Formula & Space group & Functional & Average volume per atom [Å^3/atom] & expt. \\
\hline
HfIrIn$_{5}$ & No. 123 & PET-MAD-S 1.6 (machine-learned potential) & 21.7 & - \\
C3S8 & P-1 & LDA & 18.3 & volume = 20.98 Å³/atom (diffraction) \\